Ba1 Ge1 H2 O4 (space group Fdd2)
functional: r²SCAN
magnetic moment: 0.0 μB per atom

RbBr2F (space group P4/mmm)
functional: r²SCAN+rVV10
volume: 29 Å³ per atom

Pt3 Ti2 Zr3 (space group P6<sub>3</sub>/mcm)
functional: r²SCAN
density: 10.78 g/cm³
energy above competing phases: -22 meV/atom
cohesive energy: 6.40 eV/atom
states at Fermi level: 0.85 per eV per atom

MnNi3Be4 (space group P4/mmm)
functional: r²SCAN+rVV10
calculated band gap: 0.0 eV

Ba2 Cu1 O5 Tc1 (space group Pmmm)
functional: r²SCAN
largest atomic moment: 1.50 μB
magnetisation: 0.00 T
size of the spin polarisation at Fermi level: 0.0 %
lead of parallel spins over the best other order: -129 meV per magnetic atom

Be2 H1 N1 (space group R-3m)
functional: GGA-PBE
volume: 7 Å³ per atom

Cu3 Li1 O8 U1 (space group P3m1)
functional: r²SCAN
calculated band gap: 0.0 eV

Ag1 Cl6 Cs2 V1 (space group P-3m1)
functional: HSE
calculated least direct gap: 2.58 eV

Ta2 Te1 (space group P4/nmm)
functional: r²SCAN+rVV10
formation energy: -0.3 eV per atom

Co3 K1 O12 Ru4 (space group Im-3)
functional: r²SCAN
density: 6.60 g/cm³
energy above competing phases: 53 meV/atom
cohesive energy: 4.96 eV/atom
states at Fermi level: 0.20 per eV per atom

Cs2HgO2 (space group I4/mmm)
functional: HSE
calculated band gap: 3.6 eV

Cu1 Ho1 Rh1 Si2 (space group P4/nmm)
functional: r²SCAN
remark: 4f moments left out
magnetic moment: 0.0 μB per atom

Be2 Cu2 Ni1 Zr1 (space group Cmmm)
functional: r²SCAN
density: 6.82 g/cm³
cohesive energy: 4.52 eV/atom
states at Fermi level: 0.61 per eV per atom

VPO3 (space group P-31c)
functional: r²SCAN+U
volume: 11 Å³ per atom

Fe2 Ga1 Ni1 (space group F-43m)
functional: r²SCAN
magnetic moment: 1.3 μB per atom
experimental value: saturation moment per atom = 1.222 μB (inverse Heusler, Hg2CuTi type, SQUID magnetometry)

Cd1 Ce2 N2 Te2 (space group P4<sub>2</sub>/nmc)
functional: r²SCAN+rVV10
formation energy: -1.4 eV per atom